Calculated properties

compound & symmetry & system & theory & remark & calculated band gap [eV] & experimental value \\
\hline
HfZr3S8 & P-42m & at 3 GPa & HSE06@PBE & - & 2.06 & - \\
ordered MgS0.5Se0.5 & P-4m2, No. 115 & - & DFT-PBEsol & - & 2.71 & - \\
La2PdCuSb4 (lanthanum palladium copper antimonide) & P-4m2, No. 115 & (001) plane strained biaxially by -1.5% & DFT-PBEsol & - & 0.00 & - \\
ordered ZnS0.5Se0.5 & P-4m2, No. 115 & - & HSE06@PBE & - & 2.51 & - \\
Li2TaSbO6 & R3, No. 146 & - & GW (G₀W₀@PBE) & - & 4.92 & - \\
AgAlSSe & Cc, No. 9 & (010) plane strained biaxially by +1.5% & HSE06@PBE & - & 2.46 & - \\
Tl3PBr6 & Fm-3m, No. 225 & P = 1.5 GPa & PBE0@PBE & - & 1.30 & - \\
ordered In0.5Ga0.5O & P4mm, No. 99 & - & rev-vdW-DF2 & - & 0.00 & - \\
molybdenum disulphide & - & ultrathin sheet & DFT-HSE06 & - & 2.15 & - \\
Fe2Co6NiSi3 (iron cobalt nickel silicide) & I4/mmm, No. 139 & - & DFT-PBEsol & - & 0.00 & - \\
intermetallic Fe3Co4Ni & Amm2, No. 38 & - & revPBE & - & 0.00 & - \\
VNbSe4 (vanadium niobium selenide) & P-6m2, No. 187 & (0001) plane strained biaxially by -1.6% & vdW-DF-cx & - & 0.00 & - \\
ordered Ba0.5Sr0.5O & R-3m, No. 166 & applied [0001]–[11-20] shear of +2.25% & HSE06@PBE & - & 3.95 & - \\
bronze-phase titania & - & +3.6% strain applied along the [010] axis & B3LYP & - & 4.37 & TiO2 (TiO2 (B), C2/m): band gap = 3.0 eV (n-type) \\
Tl2NiPbTe4 (thallium nickel lead telluride) & I-42m, No. 121 & - & DFT-PBEsol & - & 0.00 & - \\
8H-ZnS & P63mc & -1% uniaxial strain along [0001] & DFT-PBE & - & 2.03 & unstrained ZnS (8H, P63mc): band gap = 3.83 eV \\
CsBe2BO3F2 & R32, No. 155 & - & DFT-PBE & - & 6.20 & optical gap = 8.23 eV (UV absorption edge) \\
Cu2HgSiS4 & I-4 & - & DFT-HSE06 & - & 1.85 & - \\
Ti3Nb2N5 (titanium niobium nitride) & R-3m, No. 166 & (10-10) plane strained biaxially by -3.6%, remaining dimensions unchanged & DFT-PBE & - & 0.00 & - \\
Al8P3As5 & Amm2 & on the lattice of Ga8P3As5 & DFT-PBEsol & - & 1.22 & - \\
ordered AlSe0.5S0.5 & Pmn2_1, No. 31 & - & DFT (LDA) & doubtful: it relaxed to a cell whose proportions differ from the given one's by over 8% & 1.67 & - \\
intermetallic WMn & Cmmm, No. 65 & - & DFT (LDA) & - & 0.00 & - \\
ordered Cs3SeI0.5Cl0.5 & P-6m2, No. 187 & - & DFT (LDA) & - & 1.49 & - \\
intermetallic Fe2CoNi & P4/mmm, No. 123 & (001) plane strained biaxially by -1% & DFT-r2SCAN & - & 0.00 & - \\